DFT results

Within WC, MoTi3 (Cmcm, no. 63) (remark: doubtful: it includes the strain energy of another functional's geometry) is found to have an enthalpy of formation of -0.05 eV per atom.
Within DFT (r2SCAN), AuRb2I (R3m, no. 160) is found to have an enthalpy of formation of -1.03 eV per atom.
Ti3MoIr2 (Cmmm) was studied in DFT (r2SCAN), where its electronic DOS in a window of about ±0.2 eV centered on the Fermi energy equals 0.369 states/eV per atom.
Within DFT (r2SCAN), AlZr4AsN2 (P-6m2, no. 187) is found to have a cell volume per atom of 16.2 Å^3/atom.
ordered ScSe0.5S0.5 (R-3m, no. 166) was studied in PET-OMat-S (machine-learned potential), where its softest optical mode frequency at q = 0 (negative if unstable) equals 156.2 cm^-1.
Within DFT (PBEsol), ordered In0.5Ga0.5SbO4 (P-1, no. 2) is found to have a calculated VBM–CBM gap of 0.92 eV.
Within DFT (r2SCAN), wurtzite GaP is found to have a lattice parameter a of 3.842 Å, a lattice parameter c of 6.336 Å, a ρ of 4.128 g/cm³, a mean nearest-neighbour distance of 2.358 Å, a shortest Ga–neighbor distance in the first coordination shell of 2.358 Å and a maximum first-shell Ga–neighbour separation r_max of 2.369 Å. When GaP (F-43m) is measured, the density is 4.13 g/cm³ (theoretical density). When GaP (P63mc) is measured, a = 3.839, c = 6.34 Å (nanostructure, powder X-ray diffraction).
Within r²SCAN+rVV10, SnHf3Se8 (P-3m1, no. 164) (remark: doubtful: it includes the strain energy of another functional's geometry) is found to have an enthalpy of formation of -1.23 eV per atom.